First-principles data

[PBEsol] AgSr₅ (space group P4/mmm, No. 123): density of electronic states g(E) within roughly 0.2 eV on either side of the Fermi level = 0.927 states/eV per atom, G_H = 9.43 GPa, E_VRH = 23.75 GPa, C11 = 36.69 GPa, C12 = 2.11 GPa, C13 = 11.45 GPa
[r²SCAN] Cd₂Ni₃Pd₃ (space group Pmmm, No. 47): isotropic aggregate V_P = 4.569 km s⁻¹, transverse sound velocity v_t of the polycrystalline aggregate = 2.178 km s⁻¹, θ_D from elastic constants = 300.0 K
[MACE-MPA-0 (machine-learned potential)] OsRbCsO₄ (space group I-4, No. 82): C44 = 1.21 GPa, Poisson's ratio (Hill) = 0.416, isotropic aggregate V_P = 2.339 km s⁻¹, transverse sound velocity v_t of the polycrystalline aggregate = 0.885 km s⁻¹, θ_D from elastic constants = 98.72 K
[PET-MAD-S 1.6 (machine-learned potential)] Sn₄InNi₂Au (space group P-3m1, No. 164), (11-20) in-plane biaxial strain of +1%: energy relative to the unstrained structure = 1.871 meV per atom, average in-plane normal stress (+ tensile, − compressive) = 1.407 GPa
[r²SCAN] MnFe2PtNi2 (space group P2/m): density of electronic states g(E) within roughly 0.2 eV on either side of the Fermi level = 0.520 states/eV per atom, spin polarisation in the vicinity of the Fermi level = -37.49 %, maximum site-projected spin moment = 3.588 μ_B
[r²SCAN] Hg4Zn3Te7 (space group R3m), R3m order with 43% unlike pairs: configurational energy relative to the ordered R3m structure containing 29% unlike pairs = -0.226 meV per atom
[EAM (force field)] Pt₄Fe₂MoCu (space group P4/mmm, No. 123), (001) in-plane biaxial strain of -0.75%: energy relative to the unstrained structure = 0.598 meV per atom, average in-plane normal stress (+ tensile, − compressive) = -0.985 GPa
[PBEsol] Al₂Cr₃NbC₂ (space group P3m1, No. 156): bulk elastic modulus = 193 GPa
[r²SCAN] Cu₂Pd₃W (space group P4/mmm, No. 123): density of electronic states g(E) within roughly 0.2 eV on either side of the Fermi level = 0.540 states/eV per atom
[OFR2] SnTe (tin(II) telluride) (space group Pnma, No. 62): theoretical smallest valence-to-conduction band gap at the same k-point = 0.730 eV [experiment: SnTe (Fm-3m): band gap 0.18 eV]
[PET-OMat-S (machine-learned potential)] MnO (manganese(II) oxide) (space group Cm, No. 8), P = 4 GPa (remark: doubtful): cell volume per atom = 13.8 Å^3/atom [experiment: MnO (Fm-3m) at ambient pressure: volume 10.97 Å³/atom (diffraction)]
[r²SCAN] La₂Ru₂CPb₂ (space group C2/m, No. 12): d_min(C–first shell) = 1.856 Å, largest C–ligand distance in the first coordination shell = 1.856 Å